Compound, Space group, System, Theory, Result, expt.
Co3Pt2PdNi2, Pmmm, +1.2% uniaxial strain along [001], PBEsol, mean atomic volume 12.3 A^3/atom, -
Ir2CuAl4, R-3m, -, SevenNet-0 (machine-learned potential), bulk modulus 174 GPa, -
Co2PtAl4, R3m, R3m order with 75% unlike pairs, r2SCAN, mean atomic volume 13.5 A^3/atom, -
ferruccite (NaBF4), Cmcm, +1.2% uniaxial strain along [001], MACE-MPA-0+D3(BJ) (machine-learned potential), mean atomic volume 12.2 A^3/atom, unstrained NaBF4 (Cmcm): volume 12.11 Å³/atom (diffraction)